Nb3Au in Pm-3n (+0.75% uniaxial strain along [001]) was studied in PET-OMat-S (machine-learned potential), where its volume per atom equals 18 Å³ per atom. Experimentally, unstrained Nb3Au (Pm-3n) has a volume of 17.56 Å³/atom (diffraction). Within r²SCAN, Co₂IrNi₃Ga₂ in P-4m2 (+0.75% biaxial strain parallel to (001)) is found to have a volume per atom of 12 Å³ per atom. Within GGA-PBEsol, V₅Si in Cmmm (+2% biaxial strain parallel to (001)) is found to have a volume per atom of 13 Å³ per atom. Within GGA-PBEsol, Ni3AgIn4 in Im-3m is found to have a volume per atom of 16 Å³ per atom.